First-principles data

Within DFT-PBEsol, ordered PdIn0.5Al0.5 (P4/mmm, No. 123) (remark: without LO-TO splitting) is found to have a highest optical phonon frequency at Γ of 286 cm^-1.

Within DD-r²SCANH, CdPbS2 (R3m, No. 160) is found to have a calculated energy gap of 2.08 eV.

diamond-cubic Ge (Fd-3m, No. 227) (at 2 GPa) was studied in DFT-PBEsol, where its calculated E_g (direct) equals 0.152 eV.

CrTiCoSi (F-43m) was studied in DFT-PBEsol, where its magnetization M equals 0.25 μ_B/atom.

Within DFT (r2SCAN), HfCrAg (P4/nmm, No. 129) (on the lattice of HfNbAg) is found to have a mean NN distance of 2.857 Å and a mean Cr-site bond distance (CN = 14) of 3.033 Å.

α-FeSi2 (-1.6% biaxial strain in the (001) plane) was studied in DFT-PBEsol, where its volume equals 11.9 Å3/atom. As measured, unstrained FeSi2 (P4/mmm) has a volume of 12.88 Å³/atom (diffraction).

Within r²SCAN+rVV10, Ti3MoNi2 (P4/mmm) is found to have a mean density of states in a window of roughly ±0.4 eV centred on E_F of 1.015 states/eV per atom.

Within r²SCAN+rVV10, ZrMoSe2Te2 (P3m1, No. 156) is found to have a volume of 25.2 Å3/atom.

Th2N2Se (P-3m1) was studied in hybrid DFT (HSE06), where its calculated E_g (direct) equals 2.491 eV.

ordered Ga0.5Al0.5P0.5Sb0.5 (P-4m2, No. 115) was studied in MN15, where its calculated E_g (direct) equals 2.219 eV.

Within DFT-PBEsol, Ti4AlGeN2 (P-6m2, No. 187) is found to have a mean density of states in a window of roughly ±0.2 eV centred on E_F of 0.442 states/eV per atom, a Voigt–Reuss–Hill shear modulus of 113.5 GPa, a Hill-averaged Young's modulus of 279.7 GPa, a second-order elastic constant C11 of 304.2 GPa, a second-order elastic constant C12 of 98.06 GPa and a second-order elastic constant C13 of 112.5 GPa.

KTlPbI4 (Cm, No. 8) was studied in r²SCAN+rVV10 (remark: doubtful: it includes the strain energy of another functional's geometry), where its formation energy from the elements equals -1.21 eV/atom.

Within DFT-PBEsol, Mo4Al (I4/m, No. 87) is found to have a lowest q = 0 optical phonon frequency ν_opt (minus sign if imaginary) of 183.4 cm^-1, a phonon-limited in-plane resistivity ρ_ab at 300 K of 29.12 μΩ cm, a phonon-limited electrical resistivity ρ_c at 300 K of 20.98 μΩ cm, an e-ph coupling constant of 0.415 and an electron mean free path at 300 K of 6.233 nm.

Within PET-MAD-S 1.6 (machine-learned potential), Pb4SnS5 (C2/m, No. 12) (remark: without LO-TO splitting) is found to have a highest optical phonon frequency at Γ of 221 cm^-1.

Within HSE06+D3(BJ), ZrS3 (P2_1/m, No. 11) (+0.75% uniaxial strain along [100]) is found to have a volume of 19.8 Å3/atom.

Within hybrid DFT (HSE06), Pd5AgS (P4/mmm, No. 123) (remark: doubtful) is found to have a mean density of states in a window of roughly ±0.2 eV centred on E_F of 0.322 states/eV per atom.

Within PET-OMAD-S (machine-learned potential), Sc4RuIr3 (Im-3m, No. 229) is found to have a volume of 16.1 Å3/atom.

Within hybrid DFT (HSE06), ordered MgS0.8Se0.2 (I4/mmm, No. 139) is found to have a calculated energy gap of 3.50 eV.

ordered Ge0.625Si0.375 (Amm2, No. 38) was studied in PET-OMAD-S (machine-learned potential), where its formation energy from the elements equals 0.01 eV/atom.

VIr7 (Fm-3m, No. 225) was studied in DFT (r2SCAN), where its bulk resistivity at room temperature equals 9.0 μΩ cm.

Ba3SrCa2F6 (C2/m, No. 12) was studied in SG4, where its Voigt–Reuss–Hill shear modulus equals 17.09 GPa, its Hill-averaged Young's modulus equals 44.65 GPa, its maximum phonon frequency at Γ (simulation cell) equals 296.0 cm^-1, its Voigt-Reuss-Hill Poisson ratio ν_VRH equals 0.306, its speed of sound (longitudinal, polycrystalline) equals 4.104 km/s and its v_t (polycrystal) equals 2.169 km/s.

Within SOGGA11, YAuP2 (I-4m2, No. 119) is found to have a mean density of states in a window of roughly ±0.2 eV centred on E_F of 0.323 states/eV per atom, a mean Fermi velocity ⟨v_F⟩ of 4.346 10⁵ m/s, a directionally averaged bare plasma frequency of 2.996 eV, an unscreened plasma energy in the basal plane of 3.112 eV, a c-axis unscreened plasma energy of 2.748 eV and a ρ_0λ averaged over transport directions of 33.97 10⁻¹⁶ Ω m².

SrLi2GeS2Se2 (C2, No. 5) (+2% biaxial strain in the (001) plane) was studied in DFT (r2SCAN), where its longest Sr–neighbour distance in the first coordination sphere equals 3.330 Å and its relative change in the (001) interplanar spacing equals -1.275 %.

Within DFT-PBEsol, CaZn3In (I4mm) is found to have a lowest q = 0 optical phonon frequency ν_opt (minus sign if imaginary) of 54.84 cm^-1.

Within DFT-PBEsol, YVO4 (I4_1/amd, No. 141) is found to have an average lattice thermal conductivity at 300 K of 8.571 W/(m K), a phonon thermal conductivity κ_ph in the plane normal to c at 300 K of 7.544 W/(m K), a c-axis lattice thermal conductivity at 300 K of 10.62 W/(m K) and an average κ_L at 300 K (isotopically pure) of 8.579 W/(m K). Experimentally, it has a thermal conductivity of 12.1 W/(m K) (along c, 295 K, quasi-one-dimensional flash method), a thermal conductivity of 8.9 W/(m K) (in the basal plane, 295 K, quasi-one-dimensional flash method) and a thermal conductivity of 9.5 W/(m K) (single crystal, along c, undoped, approximate literature average).

Within optB88-vdW, cubic BaF2 is found to have a volume of 19.8 Å3/atom. In the lab, it shows a volume of 19.86 Å³/atom (diffraction).

Within DFT-PBEsol, K5AuSb2 (R-3m) is found to have a Voigt–Reuss–Hill shear modulus of 6.37 GPa, a Hill-averaged Young's modulus of 17.05 GPa, a second-order elastic constant C11 of 32.40 GPa, a second-order elastic constant C12 of 14.79 GPa and a second-order elastic constant C13 of 4.75 GPa.

ordered AlP0.8Sb0.2 (R3m, No. 160) (+1% biaxial strain in the (0001) plane) was studied in HSEsol, where its calculated E_g (direct) equals 1.314 eV.

Within DFT (r2SCAN), YMgAl (P-62m, No. 189) is found to have a formation energy from the elements of -0.21 eV/atom.

ordered AlP0.8As0.2 (Imm2, No. 44) (at 8 GPa) was studied in DFT (r2SCAN), where its longest Al–neighbour distance in the first coordination sphere equals 2.383 Å and its volumetric change equals -7.469 %.

Within vdW-DF-cx, MgCdZn3Te5 (R3m) is found to have a calculated energy gap of 0.99 eV.

Within hybrid DFT (HSE06), LaIrCoO6 (P312, No. 149) is found to have a largest local spin magnetic moment μ_spin of 1.169 Bohr magnetons.